First-principles data

Formula & Space group & Case & Theory & Calculated energy gap [eV] & experiment \\
\hline
2H-WTe2 & P63/mmc & two-dimensional crystal, 2-layer & vdW-DF2 & 1.05 & WTe2 (1T' monolayer, Pmn21): band gap 0.06 eV (monolayer, film, doped, ARPES) \\